First-principles data

We ran LDA on MgSnGe2O4 (space group Cm) and found that its calculated min. direct gap is 1.421 eV.

We ran HSE06@PBE on SrZnSn2O6 (space group #123) and found that its calculated min. direct gap is 2.570 eV.

Measurements on unstrained ZnS (4H, P63mc) find a band gap of 3.85 eV. We ran HSE06@PBE on 4H-ZnS (space group #186) (+1.6% (0001) biaxial strain) and found that its calculated min. direct gap is 3.282 eV.

When ordered RbO3I0.5Br0.5 (space group #160) (under biaxial strain of +1.5% in the (10-10) plane, other dimensions fixed) is calculated with HSE06@PBE, the calculated min. direct gap is 4.734 eV.

Experimentally, BaSrTi2O6 (alloy, Pm-3m) has a smallest direct gap of 3.96 eV (film, optical transmittance). We ran r2SCAN on BaSrTi2O6 (space group Amm2) (-2.4% biaxial strain in the (001) plane) and found that its calculated min. direct gap is 2.777 eV.

When LiOH (space group #129) (ε_[100] = -1.5%, uniaxial) is calculated with HSE06@PBE, the calculated min. direct gap is 6.168 eV.

As measured, unstrained CdGa2S4 (I-4) has a smallest direct gap of 3.44 eV (direct, optical absorption). We ran HSE06@PBE on CdGa2S4 (space group Fd-3m) (-2.4% uniaxial strain along [001]) and found that its calculated min. direct gap is 2.495 eV.

In the lab, unstrained TiO2 (rutile, P42/mnm) shows a smallest direct gap of 3.2 eV. We ran HSEsol on rutile TiO2 (space group P42/mnm) (-2% uniaxial strain along [100]) and found that its calculated min. direct gap is 3.336 eV.

We ran HSE06 on an atomically thin sheet of ordered Sn0.375Ge0.625S0.5Se0.5 (biaxial in-plane strain ε = +2%) and found that its calculated min. direct gap is 1.427 eV.

When LaLuO2S (space group #156) (-0.75% (0001) biaxial strain) is calculated with PBE0@PBE, the calculated min. direct gap is 5.034 eV.

When rhombohedral MoS2 (P = 6 GPa) is calculated with GFN1-xTB (tight binding), the calculated min. direct gap is 1.597 eV.

We ran r2SCAN on cubic ScPb2TaO6 (space group #225) and found that its calculated min. direct gap is 3.029 eV.

We ran HSE06@PBE on SnGeSi2O8 (space group Pm) (-1% biaxial strain in the (010) plane) and found that its calculated min. direct gap is 3.989 eV.

We ran PBE on ordered CdSe0.5Te0.5 (space group #156) (under biaxial strain of +3% in the (0001) plane, other dimensions fixed) and found that its calculated min. direct gap is 0.173 eV.

We ran r2SCANh on TiSiO4 (space group #216) (initial space group I-4) and found that its calculated min. direct gap is 5.718 eV.

We ran MS2 on InGaAlP3 (space group #44) and found that its calculated min. direct gap is 1.855 eV.